First-principles data

formula  symmetry  case  functional  remark  result  experiment
tetragonal As9Ni2Th9  I4/mmm  -  r²SCAN  -  volume 25.0 Å^3/atom  -
tetragonal Cl5CuK2Pd  P4/mmm  -  r²SCAN  -  heat of formation -1.37 eV/atom  -
monoclinic As2Ga4P3Tl  C2  -  r2SCAN+rVV10  -  heat of formation -0.35 eV/atom  -
tetragonal F5KOW  I4mm  -  r2SCAN+rVV10  -  volume 22.6 Å^3/atom  -
trigonal tellurium(IV) oxide (TeO2)  P3_121  -  r2SCANh  -  heat of formation -1.03 eV/atom  TeO2 (P41212): formation enthalpy -322.4 kJ/mol (298 K)
EuB2O4  Aea2  -  r²SCAN  -  B0 77 GPa  -
tetragonal Ba2HgO6W  I4/m  -  HSEsol  -  theoretical band-gap energy 3.45 eV  -
rhombohedral ErLiTe2  R-3m  -  r2SCAN+rVV10  4f levels left out  theoretical direct gap Eg^dir 2.57 eV  -
rhombohedral MnS2V  R3m  -  r2SCAN+rVV10  -  heat of formation -1.12 eV/atom  -
rhombohedral CaK2S5Sc2  R3m  -  HSE  -  theoretical direct gap Eg^dir 2.02 eV  -
hexagonal NaSb3Zn4  P6_3/mmc  -  r2SCAN+rVV10  -  volume 24.4 Å^3/atom  volume 24.94 Å³/atom (295 K, diffraction)
CsPaOCl4  P4/mcc  no spin  r²SCAN  -  mass per unit volume 3.75 g/cm3; atomization energy per atom 4.76 eV/atom  -
tetragonal Cu4S3Tl  P4/mmm  -  HSEsol  -  volume 17.0 Å^3/atom  -
tetragonal HgPu3Ru2  P4/mmm  -  GGA-PBE  -  maximum local moment m_max 5.44 μ_B; saturation magnetization 0.79 T; absolute spin polarisation at the Fermi level 60 %; ferromagnetic stabilization energy relative to the lowest competing magnetic order -8 meV per magnetic atom  -
orthorhombic rubidium hexafluorotantalate(V) (RbTaF6)  Cmcm  -  GGA-PBE  -  net magnetic moment μ 0.00 μB per atom  -
tetragonal Ca2Ga2H2O8Si  I-42m  -  r2SCAN+rVV10  -  net magnetic moment μ 0.00 μB per atom  -